Calculated properties

an NMR calculation (GIPAW in r2SCAN-L) predicts that t-barium tin tetrafluoride (element: F) has a largest span of ¹⁹F's shielding of 129 ppm.
r2SCAN gives Nb₂HfUC₄ (R3m) an energy of formation of -0.7 eV/atom.
r2SCAN gives Ti5NbC3 (C2/m) an energy of formation of -0.7 eV/atom.
RPA, on RPBE's structures predicts that the (111) surface of Ti2Rh6B (Fm-3m) has an adsorption energy of CO in the RPA of -1.87 eV.
the study of doping limits (r2SCAN, against HSE06's band edges) gives Sn₉HfO₂₀ (C2/m) a n-type doping limit below the conduction-band bottom of -1.93 eV, a p-type doping limit above the valence-band top of 0.60 eV and a lower doping limit of -1.93 eV.
r2SCAN gives Nb₁₅RhN₁₆ (Fmm2) an energy of formation of -1.2 eV/atom.
HSEsol predicts that Hg₇PbCs₁₆I₈Br₂₄ (Cm) has a volume of 43 Å³/atom.
r2SCAN predicts that Chevrel-phase lead molybdenum sulfide has a computed band gap of 0.0 eV.
r2SCAN+rVV10 gives Sn₃InSb (P2₁/m) a bulk modulus of 48 GPa.
r2SCAN+D4 gives a (0001)-oriented hexagonal close-packed thulium surface a surface energy of 1.3 J/m2.
band alignment in G0W0 (on r2SCAN's bands) predicts that the (010) surface of Mg2CdTe3 (Cc) has an ionisation energy by G0W0 of 6.96 eV, an electron affinity by G0W0 of 3.69 eV, a margin for making hydrogen at pH 7 by G0W0 of 0.33 eV, a margin for making oxygen at pH 7 by G0W0 of 1.70 eV and a limiting margin for splitting neutral water by G0W0 at the most stable face of 0.33 eV.
r2SCAN predicts that Co₂TaB₂ (I4/mmm) has an energy of formation of -0.5 eV/atom.
r2SCAN predicts that a (103)-oriented Ta₂HfC₂ surface (Immm) has a surface energy of 2.2 J/m2.
r2SCAN predicts that a (001)-oriented In₃Rh₄Sc surface (I4/mmm) has a surface energy of 1.7 J/m2.
r2SCAN predicts that LaAl12O19 (P63mc) has an energy of formation of -3.3 eV/atom.
r2SCAN+rVV10 gives Hg2TeSe (R3m) a net moment of 0.0 μB/atom.
HSE06 gives caesium thiocyanate (Pnma) a computed least direct gap of 5.45 eV.
the Bethe-Salpeter equation (on r2SCAN's bands) gives WSn₂O₅ (P2₁/c) (gap: HSE06) a binding energy of the lowest singlet exciton by the Bethe-Salpeter equation of 0.439 eV, a height of the first bright exciton above the lowest singlet of 169 meV, a separation of the lowest singlet from the first that isn't dark of 155 meV, a total oscillator strength of the first bright exciton of 0.78 per nm³, a best-polarised oscillator strength of the first bright exciton of 2.3 per nm³ and a height of the lowest singlet exciton above the lowest triplet of 41.2 meV.
r2SCAN gives a (130)-oriented Hf₃CBi surface (Cmcm) a surface energy of 1.2 J/m2.
r2SCAN+rVV10 gives the (110) surface of GdBiCr2O8 (I-4m2) a surface energy of 0.7 J/m2.
r2SCAN gives a (101̄7)-oriented ordered KBr₀.₅Cl₀.₅ surface (R3̄m) a surface energy of 0.2 J/m2.
r2SCAN predicts that Lu2UO6 (Immm) has an energy of formation of -3.7 eV/atom.
r2SCAN predicts that V_Pd× in Pd₂Mg₄La (P4₂/mnm) has a change of the net moment by a vacancy of 0.00 μB.
PBEsol ΔSCF, scaled to measurement gives calcium fluosilicate (R3̄) an estimated energy of Ce³⁺'s lowest 4f-5d absorption of 4.64 eV.